DFT results

rhombohedral Pb5C3Ge2 [R3m] by r2SCAN -> calculated bandgap energy 0.00 eV
W2Se3Te [Imm2], Imm2 order with 36% unlike pairs by HSEsol -> calculated bandgap energy 1.28 eV
defect chalcopyrite CdAl2Te4 by PBE0@PBE -> calculated bandgap energy 3.04 eV
HfVWC2 [R3m] by SCAN -> calculated bandgap energy 0.00 eV
CsCl-type CsI by GW (G0W0@PBE) -> calculated bandgap energy 5.49 eV; vs experimental value: band gap 6.4 eV (B2 (CsCl type), at zero pressure)
rhombohedral ordered In0.75Ga0.25As [R3m], +1.6% (0001) biaxial strain, out-of-plane dimension fixed by r2SCAN (remark: doubtful: the gap is so narrow that the bands may be crossed or inverted) -> calculated bandgap energy 0.06 eV; vs experimental value: unstrained In0.75Ga0.25As (alloy, F-43m): band gap 0.57 eV (12 K, band-to-band photoluminescence peak)
trigonal ordered Sc0.5Ga0.25Al0.25N [P3m1], at 3 GPa by HSE06 -> calculated bandgap energy 3.69 eV
rhombohedral VCr2AlO6 (vanadium chromium aluminum oxide) [R3], biaxial ε∥ = +2%, (0001) plane by HSEsol (remark: not the ground state) -> calculated bandgap energy 3.11 eV
MgSn3O4 [I4mm] by rev-vdW-DF2 -> calculated bandgap energy 1.48 eV
trigonal ordered Sn0.25Si0.25Ge0.5 [P3m1], +3% axial strain in the [1-100] direction by AM05 -> calculated bandgap energy 0.00 eV
orthorhombic ordered Ca0.5Ba0.5HfO3 [Amm2] by PBE -> calculated bandgap energy 3.87 eV
orthorhombic PtGe2 (platinum germanide) [Pnnm], under +1.5% shear between [010] and [100] by PBE -> calculated bandgap energy 0.00 eV; vs experimental value: unstrained PtGe2 (Pnnm): band gap 0 eV (metallic, no gap)
ZnSiO3 [C2/m] by HSE06@PBE -> calculated bandgap energy 4.38 eV
orthorhombic SnTeO4 [Pnma] by PBEsol -> calculated bandgap energy 1.49 eV
hexagonal ScN (scandium nitride) [P6_3/mmc] by HSE06 -> calculated bandgap energy 1.43 eV; vs experimental value: ScN (Fm-3m): band gap 0.9 eV
trigonal GaAl2P3 (gallium aluminum phosphide) [P3m1], at the lattice parameters of GaAl2As3 by r2SCANh -> calculated bandgap energy 2.22 eV
tetragonal Sn2ZrPbO6 (tin zirconium lead oxide) [P4/mmm] by HSE06@PBE -> calculated bandgap energy 2.48 eV
rocksalt NaBr [Fm-3m], +2% axial strain in the [001] direction by PBE0@PBE -> calculated bandgap energy 5.91 eV; vs experimental value: unstrained NaBr (NaCl structure, Fm-3m): band gap 7.5 eV
orthorhombic InNbO4 (indium niobium oxide) [Cmmm] by WC -> calculated bandgap energy 1.97 eV
monoclinic GeBiSbTe4 [C2/m], +1% (010) biaxial strain, out-of-plane dimension fixed by LDA -> calculated bandgap energy 0.00 eV; vs experimental value: unstrained GeBiSbTe4 (trigonal, R-3m): band gap 0.2 eV
Ge3Si3N8 [C2], +2.4% uniaxial strain along [001], other dimensions held by HSE06@PBE -> calculated bandgap energy 4.46 eV
monoclinic Ti2HfMoC4 (titanium hafnium molybdenum carbide) [C2/m], +2.4% axial strain in the [010] direction by rSCAN -> calculated bandgap energy 0.00 eV
orthorhombic CuBiSeCl2 [Cmcm], biaxial ε∥ = +2.4%, (001) plane by HSEsol -> calculated bandgap energy 1.63 eV; vs experimental value: unstrained CuBiSeCl2 (Pnma): band gap 1.33 eV (powder, 300 K, diffuse reflectance)
tetragonal Pb2AlNbO6 (lead aluminum niobium oxide) [P4/mmm], biaxial ε∥ = +1%, (001) plane by LDA -> calculated bandgap energy 0.67 eV
monoclinic ordered AlSe0.5S0.5 [Cm] by PBEsol+D3(BJ) -> calculated bandgap energy 1.03 eV
ordered WS1.5Se0.5, 2D sheet, biaxial in-plane strain ε = +3% by HSE06 -> calculated bandgap energy 1.81 eV
trigonal ScGe2SbSe5 [P3m1] by r2SCANh -> calculated bandgap energy 1.16 eV
orthorhombic ordered Ge0.875Si0.125 [Amm2], under +6.75% shear between [001] and [100] by r2SCAN -> calculated bandgap energy 0.00 eV
MoSSe, sheet by HSEsol -> calculated bandgap energy 2.01 eV
hexagonal ordered In0.5Ga0.5S0.5Se0.5 [P-6m2], -2% axial strain in the [0001] direction by HSE06@PBE -> calculated bandgap energy 1.18 eV
monoclinic InSe [C2/m] by rev-vdW-DF2 -> calculated bandgap energy 0.60 eV; vs experimental value: InSe (phase not stated): band gap 1.19 eV (single crystal, 293 K)
monoclinic ordered InTe0.5Se0.5 [Cm] by r2SCAN+rVV10 -> calculated bandgap energy 0.55 eV